{"compound": "RbLuTiO4", "space_group": "P4/nmm", "method": "HSE06", "volume [Å³/atom]": 14.2}
{"compound": "anhydrous calcium sulfate", "space_group": "P3121, no. 152", "system": "without spin polarization", "method": "r2SCAN", "volume [Å³/atom]": 12.5, "measured": "CaSO4 (Cmcm): volume 12.73 Å³/atom (diffraction)"}
{"compound": "V4La3NaO12", "space_group": "P1, no. 1", "method": "r2SCAN+U", "volume [Å³/atom]": 11.6}
{"compound": "Fe4O5", "space_group": "I4/m, no. 87", "method": "r2SCAN+U", "volume [Å³/atom]": 10.3, "measured": "Fe4O5 (Cmcm): volume 9.94 Å³/atom (diffraction)"}
{"compound": "delafossite CoCuO2", "space_group": "R-3m, no. 166", "method": "PBEsol", "volume [Å³/atom]": 9.7, "measured": "volume 10.05 Å³/atom (diffraction)"}
{"compound": "PtSr2Si3", "space_group": "Fmmm, no. 69", "method": "r2SCAN", "volume [Å³/atom]": 23.1}
{"compound": "Pb3Lu3La2", "space_group": "P63/mcm, no. 193", "method": "r2SCAN", "volume [Å³/atom]": 30.8}
{"compound": "N2H4As4S4", "space_group": "C2, no. 5", "method": "r2SCAN+D4", "volume [Å³/atom]": 18.7}
{"compound": "BaSrScNbO6", "space_group": "P42/m", "method": "HSE06", "volume [Å³/atom]": 13.5}
{"compound": "MoMn3Ba4O12", "space_group": "R3m, no. 160", "method": "r2SCAN+U", "volume [Å³/atom]": 13.7}
{"compound": "mercury gallium sulfide", "space_group": "I-4, no. 82", "method": "HSEsol", "volume [Å³/atom]": 22.1, "measured": "volume 22.21 Å³/atom (diffraction)"}
{"compound": "AuAgBr3Cl", "space_group": "C2, no. 5", "method": "r2SCAN+rVV10", "volume [Å³/atom]": 26.7}
{"compound": "MgLi8Ge", "space_group": "P4/nmm, no. 129", "method": "PBE", "volume [Å³/atom]": 18.6}
{"compound": "PtI3Br", "space_group": "Cc, no. 9", "method": "r2SCAN+rVV10", "volume [Å³/atom]": 34.0}
{"compound": "rock-salt LaP", "space_group": "Fm-3m", "method": "PBE", "volume [Å³/atom]": 27.7, "measured": "volume 27.18 Å³/atom (diffraction)"}
{"compound": "NbCr2YS6", "space_group": "R-3, no. 148", "method": "r2SCAN+rVV10", "volume [Å³/atom]": 20.3}
{"compound": "BaCoO2", "space_group": "I-42d", "method": "r2SCAN", "volume [Å³/atom]": 15.3, "measured": "BaCoO2 (P3121): volume 16.62 Å³/atom (diffraction)"}
{"compound": "silver monoxide", "space_group": "P21/c, no. 14", "method": "PBE", "volume [Å³/atom]": 14.4, "measured": "volume 13.33 Å³/atom (diffraction)"}
{"compound": "ZnPtTi6N2", "space_group": "Fm-3m, no. 225", "method": "r2SCAN", "volume [Å³/atom]": 13.6}
{"compound": "MnTiKH7", "space_group": "C2/m, no. 12", "method": "PBE", "volume [Å³/atom]": 9.1}
{"compound": "ZnPtMn", "space_group": "P63/mmc, no. 194", "method": "r2SCAN", "volume [Å³/atom]": 14.8}
{"compound": "Cu2RbP", "space_group": "R-3m, no. 166", "method": "HSE06", "volume [Å³/atom]": 27.5}
{"compound": "SnVTi2B4", "space_group": "P-6m2, no. 187", "method": "r2SCAN", "volume [Å³/atom]": 10.8}
{"compound": "antiperovskite InNi3N", "method": "r2SCAN", "volume [Å³/atom]": 11.3}